crystal, space group, system, expt., theory, remark, result
orthorhombic Sn2Pb4S3Se3, "Pmm2, #25", "Bi_Sn (next to 4 S and 2 Se), 1 in 4", -, HSE06, -, theoretical gap between filled and empty levels 0.000 eV
orthorhombic W2B3, "Imm2, #44", "(100) face, 12.1 Å film", -, HISS, -, work function 5.1 eV
Pt2Ag5, -, "(100) film, about 9 Å thick ({310} on the underlying cubic axes), with Au for the outermost Ag", -, PBEsol, -, work function 5.3 eV
MgLa2VO6, R-3, "(11-20) surface, 5.5 Å film", -, r2SCAN, -, net magnetic moment 0.1 μB per atom
PtIr, -, "film with its surfaces parallel to the (001) planes, about 8 Å thick", -, TM, -, density of states within about 0.2 eV of the Fermi level 1.264 states/eV per atom
orthorhombic AlTi2, "Pnma, #62", -, -, LDA, -, density of states within about 0.4 eV of the Fermi level 1.063 states/eV per atom
triclinic SnPb7Se8, "P-1, #2", "V_Se^{0} (site 2 of 4), 32-atom cell, from the pure elements", -, r2SCAN+SOC, doubtful: it includes the strain energy of another functional's geometry, formation energy 2.1 eV
molybdic anhydride-II, -, "Zn_Mo, 25% Zn", -, B3PW91, -, theoretical gap between filled and empty levels 1.779 eV; net spin moment of the cell 4 μB; largest spin moment on one atom 1.445 μB
Nb2Co3Cu, R-3m, "neutral Co-on-Nb antisite, 24-atom cell", -, HISS, -, spin polarisation near the Fermi level 14.33 %; largest spin moment on one atom 2.095 μB
TiNbMoAl2, P-1, -, -, PBEsol, -, theoretical band gap 0.0 eV
monoclinic Mo3W2S5Se5, "Cm, #8", -, -, vdW-DF2, doubtful: it includes the strain energy of another functional's geometry, formation energy -0.6 eV per atom
tetragonal Sn4Pt3La2Mg, "P-4m2, #115", "Mg_Sn^{0} (site 3 of 3), 30-atom cell", -, BEEF-vdW, -, density of states within about 0.4 eV of the Fermi level 0.487 states/eV per atom
monoclinic Al4Ni2Co, "C2/m, #12", "(001) face, 12.4 Å film", -, PBEsol, -, work function 4.7 eV
RhCu2In, I-4m2, "(100) surface, 7.8 Å film", -, LDA, doubtful: it includes the strain energy of another functional's geometry, surface energy 2.0 J/m²
Mg5Pd4Ni, P4/mmm, -, -, MACE-MPA-0 (machine-learned potential), doubtful: it relaxed to a cell whose proportions differ from the given one's by over 8%, elastic constant C44 57.47 GPa; Poisson's ratio (Hill average) 0.322; longitudinal speed of sound in a polycrystal 4.577 km/s; transverse speed of sound in a polycrystal 2.346 km/s; elastic Debye temperature 312.5 K
In4Ga4Te7I, P1, middle pair, -, PBEsol, doubtful, interaction energy of the pair (negative for attraction) 0.077 eV
rhombohedral Ti3VC3N, "R3m, #160", "(11-20) face, 7.5 Å film", -, LDA, doubtful: it includes the strain energy of another functional's geometry, surface energy 3.8 J/m²
Ag2PbBr4, C2/m, "(010) surface, 11.2 Å film", -, HSE06, -, theoretical band gap 2.9 eV
orthorhombic Sn2CuNi, "Pmma, #51", "Zn_Ni, 1 in 8", -, LDA, doubtful: it includes the strain energy of another functional's geometry, substitution energy 0.7 eV
Rb4SSe, R-3m, "neutral S vacancy, 24-atom cell", -, GLLB-SC, doubtful, theoretical widest gap near the Fermi level 2.110 eV
Li3In2, R-3m, -, "formation enthalpy -130.5 kJ/mol, or -0.2705 eV/atom (298 K, solution calorimetry in liquid tin)", PBEsol, -, formation energy -0.3 eV per atom
Mg2HgZnS4, P3m1, "(11-20) surface, 4.0 Å film", -, PBEsol, -, surface energy 0.3 J/m²
rhombohedral Al3Ni4Hf, "R-3m, #166", "Cd_Al (8-fold site), 1 in 12", -, PET-MAD-S 1.6 (machine-learned potential), -, substitution energy 1.7 eV
orthorhombic ReWMoTaSe8, "Pmm2, #25", -, -, r2SCAN+D3(BJ), -, energy of mixing from TaMo2ReSe8 and TaW2ReSe8 in the Pmm2 structure 1.351 meV/atom; Poisson's ratio (Hill average) 0.216
PbCdOCl2, P21/c, -, -, SevenNet-0 (machine-learned potential), -, bulk modulus 22 GPa
zirconium tungstate, -, ultrathin sheet, -, r2SCAN+rVV10, -, ionization potential 9.3 eV
monoclinic SnAg2BaS2Se2, "C2, #5", "Te_Se, 1 in 8", -, HSE06, doubtful: it includes the strain energy of another functional's geometry, substitution energy 0.5 eV
tetragonal AlRu4Ti5, "P4/mmm, #123", "(101) face, 12.0 Å film", -, r2SCAN, -, work function 3.7 eV
hexagonal Ni5Pd, "P-6m2, #187", "(11-20) face, 5.1 Å film", -, HSE06, doubtful: it includes the strain energy of another functional's geometry, surface energy 1.4 J/m²
trigonal Sn2MnBa3O9, "P-3m1, #164", -, -, LDA+U, -, theoretical widest gap near the Fermi level 0.439 eV; theoretical gap between filled and empty levels 0.439 eV
bixbyite yttrium sesquioxide, -, -, band gap 5.5 eV (bixbyite), LAK, -, theoretical widest gap near the Fermi level 4.737 eV; theoretical gap between filled and empty levels 4.737 eV
tetragonal PbHg2BeS4, "P-42m, #111", -, -, r2SCAN, -, median energy of the optical transitions 4.579 eV